* BeSiP2 in R3m: HSE06@PBE calculated bandgap 0.94 eV
* ZrSiO4 in I-4m2, (100) surface, 3.7 Å film: DFT-r2SCAN EA 3.33 eV
* calcium acetylide-II: DFT-r2SCAN unit-cell edge length a 6.607 Å, lattice constant b 4.170 Å, lattice parameter c 7.344 Å; vs experiment: a = 6.6, b = 4.19, c = 7.31 Å (83 K, on the paper's own axes)
* hafnium orthosilicate(010) surface in Cmmm, slab thickness = 6.6 Å: DFT-r2SCAN surface formation energy 1.19 J/m²
* Ti7Nb3Si6 in P-62m, Ta substituting for Ti (8-fold site), 14.3% Ta: DFT-r2SCAN near-Fermi-level density of states (DOS, window half-width ≈ 0.4 eV) 0.765 states/eV per atom
* gamma-silicon nitride in Fd-3m: DFT-PBE unit-cell edge length a 7.790 Å, D_calc 3.942 g/cm³, average nearest-neighbor distance 1.817 Å, average distance between Si and its 4 nearest neighbours 1.857 Å; vs experiment: a = 7.735 Å (cubic spinel (c-Si3N4), 300 K, synchrotron x-ray powder diffraction), density 4 g/cm³ (γ)
* ScPO4 in I-4, (100) surface, 11.4 Å film: PBE0 calculated smallest direct gap 5.160 eV
* SnPtSe4 in C2/c: PBE+D3(BJ) heat of formation -0.39 eV per atom
* Al5P3Sb2(100) surface in I-4m2, slab thickness = 4.1 Å: DFT-PBEsol surface formation energy 0.64 J/m²
* InAlPAs in R3m: PET-MAD-S 1.6 (machine-learned potential) average volume per atom 24.3 Å³ per atom
* rutile vanadium dioxide: DFT-r2SCAN near-Fermi-level density of states (DOS, window half-width ≈ 0.2 eV) 0.778 states/eV per atom
* tungstic oxide in Pmmn, Nb on the W site (Nb_W), (100)-oriented, in-plane biaxial strain of -1%, 1 of 8 sites doped: DFT-PBEsol unit-cell edge length a 5.284 Å, lattice constant b 5.399 Å, lattice parameter c 3.875 Å, average bond length at the dopant site (6 nearest neighbors) 1.961 Å, relative change in mean atomic volume 0.824 %